DFT results

1. gallium(III) selenide (Ga2Se3) (P61): r²SCAN volume 25 Å³/atom; vs experiment: Ga2Se3 (Cc): volume 24.56 Å³/atom (diffraction)
2. CoNi2 (Immm), (110) surface: r²SCAN work function 5.0 eV
3. Sc3PS2 (Immm), interstitial He: r²SCAN (remark: in a cell of 12 atoms) binding energy of one added He atom -2.40 eV, volume that one added He atom takes up 9.0 Å³
4. Ni3Zn (Pm-3m): r²SCAN+rVV10 density 9.20 g/cm³, energy above competing phases 22 meV/atom, cohesive energy 4.21 eV/atom, states at Fermi level 0.62 per eV per atom